How well do first-principles methods describe Na2Hf(OH)6 (R-3)?

### Volume
| source | value | notes |
|---|---|---|
| expt. | 9.84 Å³/atom | diffraction |
| r²SCAN+rVV10 | 9.42 Å³/atom | calculated |